Calculated properties

In experiments on Na2Se (Fm-3m), a = 6.823 Å (antifluorite). We ran r2SCAN+D4 on antifluorite Na2Se [Fm-3m] and found that its length of lattice vector a is 6.765 Å.

Experimentally, CNb2Sn (P63/mmc) has a = 3.238 Å (powder, X-ray diffraction). When CNb₂Sn MAX phase [P6₃/mmc] is calculated with PBE+D3, the length of lattice vector a is 3.226 Å and the c lattice constant is 13.782 Å.